Computed values

zinc-blende aluminium arsenide / PET-MAD-S 1.6 (machine-learned potential) / atomic volume 22.9 Å³ per atom; vs experimental value: volume = 22.67 Å³/atom (diffraction)